First-principles data

| Compound | Space group | System | experimental value | Functional | Remark | Result |
|---|---|---|---|---|---|---|
| Al2 O9 Sm4 | P2_1/c, No. 14 | - | - | r2SCAN | - | V/N 14.5 Å³ per atom |
| B3 Be1 Ir1 | Pmn2_1, No. 31 | (101) surface plane | - | PBEsol | may be polar | surface energy per unit area 2.49 J m⁻² |
| Al3 Re1 Tm2 | P6_3/mmc, No. 194 | - | - | r2SCAN | - | formation energy -0.54 eV per atom |
| Mo3Ir | Pm-3n | (210) surface | - | PBEsol | - | WF 4.58 eV |
| ZrMo2O8 | P-3m1 | - | - | DD-r2SCANH with spin-orbit coupling | - | calculated bandgap energy 5.88 eV |
| F6 Ge1 Mg1 | R-3, No. 148 | - | - | r2SCAN | - | V/N 11.9 Å³ per atom |
| Be2 Mg1 Pt2 | P4/mbm, No. 127 | - | - | r2SCAN | - | formation energy -0.79 eV per atom |
| In1 Na1 S4 Y2 | R-3m, No. 166 | - | - | r2SCAN | - | magnetic moment per atom 0.00 μ_B/atom |
| S1 Sn1 | Pnma, No. 62 | - | - | HSE06+D3 | - | magnetic moment per atom 0.00 μ_B/atom |
| L21 MgNi2Sn | - | - | - | r2SCAN | - | theoretical density 7.58 g/cc; E_coh 3.80 eV per atom; Fermi-level density of states 0.479 per eV per atom |
| P1 S1 Sc2 | P4/mmm, No. 123 | - | - | r2SCAN | - | current spin polarization P (majority minus minority) 0.00 %; minimum directional plasma frequency 4.89 eV; maximum plasma frequency over all directions 5.14 eV; bulk resistivity times mean free path, ρ0λ 14.4 10⁻¹⁶ Ω m²; ρ0λ along the optimal transport axis 14.2 10⁻¹⁶ Ω m²; worst-axis ρλ product 14.6 10⁻¹⁶ Ω m² |
| ordered chalcopyrite ZnSnP2 | - | - | thermal conductivity = 4.2 W/(m K) (polycrystal, 300 K, flash thermal diffusivity) | r2SCAN | - | phononic thermal conductivity κph parallel to the crystallographic a axis at room temperature from the BTE at the r2SCAN level 37.85 W/(m·K); lattice thermal conductivity along the b axis at room temperature (BTE, r2SCAN) 37.85 W/(m·K); κL along c at room temperature (r2SCAN-BTE) 38.68 W/(m·K); r2SCAN BTE mean free path Λ50 at 50% thermal conductivity accumulation at room temperature 404.9 nm; Tr(κL)/3 of the isotopically pure material at room temperature (BTE, r2SCAN functional) 43.50 W/(m·K); relative weight of four-phonon processes in the scattering of heat-conducting phonons at room temperature (r2SCAN Boltzmann transport) 15.0 % |
| Dy1 N3 W1 | Pna2_1, No. 33 | - | - | r2SCAN | 4f levels left out | calculated Kane parameter Ep for the transition across the lowest direct bandgap 0.31 eV |
| InAlF4 | Cc | (010) surface | - | r2SCAN | - | surface energy per unit area 0.47 J m⁻² |
| In1 O6 Sc3 | R3, No. 146 | (11-20) surface plane | - | r2SCAN | - | surface energy per unit area 1.63 J m⁻² |
| N2 Nb1 Zr1 | P6_3/mmc, No. 194 | (10-11) surface plane | - | r2SCAN | - | WF 2.92 eV |
| Cr1 H2 O4 V1 | Pmn2_1, No. 31 | - | - | r2SCAN+rVV10 | - | magnetic moment per atom 0.62 μ_B/atom |
| Au1 Ba1 Sc1 Te3 | Cmcm, No. 63 | - | - | r2SCAN | - | theoretical density 6.87 g/cc; E_hull (compound itself excluded from the hull) 29 meV atom⁻¹; E_coh 4.02 eV per atom |
| Lu1 Sc5 Te10 Tl2 | Pm, No. 6 | temperature: 300 | - | HSE06 | - | c-axis lattice thermal conductivity at room temperature from the Boltzmann transport equation with HSE06 0.22 W/(m·K) |
| Sc3 Si1 Te2 | C2/m, No. 12 | - | - | r2SCAN | - | V/N 23.9 Å³ per atom |
| B3 Cd1 Hf1 Li1 | P-3m1, No. 164 | - | - | r2SCAN | - | V/N 12.4 Å³ per atom |
| Er2Mo2O7 | I41/a | - | - | r2SCAN+U | 4f moments left out | largest site-resolved magnetic moment 1.14 μ_B; saturation magnetisation μ_0M_s 0.35 T; ferromagnetic stabilization energy relative to the lowest competing magnetic order 6 meV per magnetic atom |
| Ag2 Mg1 Te2 | Fdd2, No. 43 | - | - | r2SCAN+rVV10 | - | V/N 27.5 Å³ per atom |
| PbSn2As2 | R-3m | - | - | r2SCAN, from the Fermi surface | - | ⟨ωp⟩ (r2SCAN) 4.34 eV |
| CuZnGe3P5 | P1 | - | - | r2SCAN+rVV10 | - | formation energy -0.19 eV per atom |
| Zr2MoN2 | P4/nmm | - | - | PBEsol | - | ρel-ph (T = 300 K, lowest-resistivity direction) 8.26 micro-ohm cm; ratio of the resistivity along the least conductive direction to that along the most conductive 8.63; electron-phonon resistivity at 77 K in the Ziman approximation 0.92 micro-ohm cm; temperature coefficient of the phonon-limited resistivity at room temperature 0.435 % per K; Drude relaxation time at room temperature 14.6 fs; ħω_p (PBEsol) 5.36 eV |
| Cu37 Ga9 Si6 | R3m, No. 160 | - | - | r2SCAN | - | formation energy -0.07 eV per atom |
| Lu3 O6 Y1 | Ia-3, No. 206 | - | - | HSE06 | - | V/N 14.2 Å³ per atom |
| Rh5Si3 | Pbam | (010) surface | - | PBEsol | - | surface energy per unit area 2.27 J m⁻² |
| cubic BAs | - | carriers: both | - | PBEsol, with HSE06's band energies | - | ambipolar mobility μa 1920 cm2/V·s |
| δ′-LiAl3 | - | spin-orbit: if heavy | - | anisotropic Eliashberg theory in r2SCAN | - | anisotropic Eliashberg Tc (r2SCAN, with any spin-orbit correction) 0.3 K |
| Bi4 F1 O11 Rb4 | P4/mmm, No. 123 | - | - | r2SCAN+rVV10 | - | intraband plasma frequency for a-axis polarisation 3.14 eV; b-axis plasma energy ħω_p 3.14 eV; ωp,c 1.38 eV; maximum plasma frequency over all directions 3.14 eV |